Benchmark for LuN (Fm-3m)

Lattice constant a. Calculations give 4.758 Å with hybrid DFT (HSE06), 4.656 Å with DFT (LDA), 4.733 Å with optB86b-vdW, 4.787 Å with LAK, 4.783 Å with BEEF-vdW, 4.72 Å with HSEsol, 4.855 Å with vdW-DF2, 4.758 Å with PBE0, 4.715 Å with vdW-DF-cx, 4.702 Å with DFT-PBEsol, 4.752 Å with DFT-PBE, 4.717 Å with revPBE+D3, 4.723 Å with PBE+D3 and 4.75 Å with DFT (r2SCAN). Experiment gives 4.76 Å (powder), 4.753 Å (NaCl type), 4.766 Å (rock-salt) and 4.756 Å (rock salt).

Formation energy. Calculations give -1.935 eV/atom with DFT-PBEsol, -1.966 eV/atom with rev-vdW-DF2, -1.869 eV/atom with hybrid DFT (HSE06), -2.068 eV/atom with DFT (r2SCAN), -1.87 eV/atom with rVV10, -1.913 eV/atom with B3LYP, -1.756 eV/atom with DFT-PBE, -2.157 eV/atom with DFT (LDA), -1.938 eV/atom with PET-OMat-S (machine-learned potential), -2.062 eV/atom with HSE06+D3, -1.879 eV/atom with PBE0, -2.143 eV/atom with PET-MAD-S 1.6 (machine-learned potential), -2.004 eV/atom with OFR2 and -1.903 eV/atom with LAK. Experiment gives -339 kJ/mol, or -1.76 eV/atom (formation enthalpy, rock salt).

Density. Calculations give 11.66 g/cm³ with hybrid DFT (HSE06), 11.81 g/cm³ with DFT (r2SCAN), 11.7 g/cm³ with DFT-PBE, 12.1 g/cm³ with DFT-PBEsol, 11.92 g/cm³ with r2SCAN+rVV10 and 12.38 g/cm³ with DFT (LDA). Measurements give 11.6 g/cm³ (cubic, 298 K), 11.59 g/cm³ (NaCl type) and 11.592 g/cm³ (X-ray).